Simulation summary

Pb2CdSe2Te in Immm, (010) surface, 9.1 Å film by DFT (PBEsol) -> valence band maximum below the vacuum level 4.34 eV
ordered PtS1.5Se0.5, sulfur-site tellurium (site 1 of 3) in a sheet, dopant: Te, 8.33% by HSEsol (remark: doubtful) -> valence band maximum below the vacuum level 6.41 eV
KCsO in No. 12, (001) surface plane, 6.8 Å thick by r2SCAN meta-GGA -> valence band maximum below the vacuum level 1.90 eV
GeSiN2O in No. 9, (010) surface plane, 5.6 Å thick by r2SCAN meta-GGA -> valence band maximum below the vacuum level 6.58 eV
NiCs2Cl5 in No. 107, (100) surface plane, 18.0 Å thick by HSE06 hybrid DFT -> valence band maximum below the vacuum level 7.43 eV
Al2GaN3 in No. 157, (10-10) surface plane, 14.1 Å thick by sX-LDA -> valence band maximum below the vacuum level 6.59 eV
Zn2SrP2 in No. 164, (11-20) surface plane, 8.1 Å thick by HSE06 hybrid DFT -> valence band maximum below the vacuum level 4.27 eV [observed: Zn2SrP2 (P-3m1): ionisation energy = 5 eV (powder, photoelectron yield spectroscopy)]
InCdAgS3 in No. 8, (010) surface plane, 8.1 Å thick by DFT-LDA -> valence band maximum below the vacuum level 6.01 eV
HgGeSe in No. 11, (100) surface plane, 7.9 Å thick by DFT (PBEsol) -> valence band maximum below the vacuum level 4.63 eV
lanthanum sulfofluoride in No. 187, (11-20) surface plane, 12.3 Å thick by HSE06 hybrid DFT -> valence band maximum below the vacuum level 5.75 eV
Zn4CdS2Se3 in No. 44, (100) surface plane, 3.9 Å thick by r2SCAN meta-GGA -> valence band maximum below the vacuum level 6.04 eV
AgCsSe4 in No. 19, (100) surface plane, 8.6 Å thick by DFT (PBEsol) -> valence band maximum below the vacuum level 4.33 eV